DFT results

rhombohedral ZnBi₂Te in R3m, no. 160, lattice fixed to that of ZnSb₂Te
functional: HSE06+D3(BJ)
computed band gap: 0.24 eV

Pt2Mo-type VNi2 in Immm, -0.8% biaxial strain in the (010) plane
functional: DFT-HSE06
computed band gap: 0.00 eV

rhombohedral ZnAl₂TiO₆ in R3, no. 146
functional: DFT-r2SCAN
computed band gap: 3.52 eV

tetragonal CsPb₂F₅ in I4/mmm, no. 139, ε_[100] = -0.8%, uniaxial
functional: DFT-HSE06
computed band gap: 4.82 eV

hexagonal Y₃CuSi₂Al₃ in P6̄2m, no. 189
functional: DFT-HSE06
computed band gap: 0.00 eV

SrCaRu2Ge2 in P4mm
functional: HSEsol
computed band gap: 0.00 eV

MgSe in P42/mnm
functional: evGW@r²SCAN
computed band gap: 4.90 eV
experimental value: MgSe (zincblende, F-43m): band gap = 4.0 eV

tetragonal Co₃GeAl₂ in P4/mmm, no. 123
functional: HSE12
computed band gap: 0.00 eV

cubic spinel zinc gallate, ε_[110] = +1.5%, uniaxial
functional: DFT-HSE06
computed band gap: 4.31 eV

BaPtAl3 in I4mm, on the lattice of BaPtSi3
functional: DFT-HSE06
computed band gap: 0.00 eV

B3 beryllium sulphide, +2% (111) biaxial strain, out-of-plane dimension fixed
functional: DFT-HSE06
computed band gap: 4.15 eV
experimental value: unstrained BeS (F-43m): band gap = 5.5 eV

orthorhombic boron nitride in Fmm2, no. 42, under +5.4% shear between [001] and [010]
functional: r²SCAN+rVV10
computed band gap: 3.93 eV
experimental value: unstrained BN (phase not stated): band gap = 6.4 eV (300 K, indirect)

cubic V₃RuN in Pm3̄m, no. 221
functional: HSE12s
computed band gap: 0.00 eV

monoclinic Y₂Ni₂CSi₂ in C2/m, no. 12, P = 1.5 GPa
functional: HISS
computed band gap: 0.00 eV

triclinic CsTlCu₂Br₃Cl in P1, no. 1, under biaxial strain of -2.4% in the (001) plane
functional: DFT-HSE06
computed band gap: 3.92 eV

orthorhombic Ga₂AlPSb₂ in Imm2, no. 44
functional: GW (G0W0 from r²SCAN)
computed band gap: 1.07 eV

InAl2GaAs2Sb2 in Pm, +1.5% biaxial strain in the (010) plane
functional: QSGW
computed band gap: 1.03 eV

trigonal CsRbPtC₂ in P3m1, no. 156
functional: DFT (LDA)
computed band gap: 1.20 eV

tetragonal CsNaSe in P4/nmm, no. 129
functional: DFT-HSE06
computed band gap: 3.03 eV

tetragonal TiCu₃In₂ in P4/mmm, no. 123
functional: DFT-HSE06
computed band gap: 0.00 eV

rock-salt PbTe in Fm-3m, +2.25% uniaxial strain along [110], other dimensions held
functional: WC
computed band gap: 0.66 eV
experimental value: unstrained PbTe (rock salt, Fm-3m): band gap = 0.19 eV (4 K, earlier experiment)

rhombohedral Mg₃Zn₂S₃Se₂ in R3m, no. 160, lattice fixed to that of Cd₃Zn₂S₃Se₂
functional: DFT-PBEsol
computed band gap: 1.75 eV

monoclinic SrAuO₂ in C2/m, no. 12
functional: DFT-r2SCAN
computed band gap: 1.77 eV

tetragonal HfNbRuZn in I4/mmm, no. 139, under +1.12% shear between [001] and [110]
functional: DFT-PBEsol
computed band gap: 0.00 eV

Zn2PbGeP4 in I-4
functional: PBE0
computed band gap: 1.89 eV

tetragonal Y₃Au₂Ga in P4/mmm, no. 123, ε_[100] = +1.5%, uniaxial
functional: DFT-HSE06
computed band gap: 0.00 eV

Zn3PdAg in C2/c, at 2.5 GPa
functional: DFT-r2SCAN
computed band gap: 0.00 eV

orthorhombic barium aluminum tantalate in Pmmm, no. 47, lattice fixed to that of Pb₂AlTaO₆
functional: DFT-HSE06
computed band gap: 2.27 eV

monoclinic Mg₄Zn₂S₄TeSe in Cm, no. 8, under +1.5% shear between [001] and [010]
functional: M06-HF
computed band gap: 7.86 eV

orthorhombic zirconium germanate in Cmmm, no. 65, P = 4 GPa
functional: r²SCAN0
computed band gap: 4.35 eV

rhombohedral B₄PAsSb₂ in R3m, no. 160, ε_[112̄0] = -1%, uniaxial
functional: DFT-PBEsol
computed band gap: 0.31 eV

hexagonal GaBr₂I in P6₃/mmc, no. 194, under biaxial strain of -1% in the (112̄0) plane
functional: DFT-HSE06
computed band gap: 1.81 eV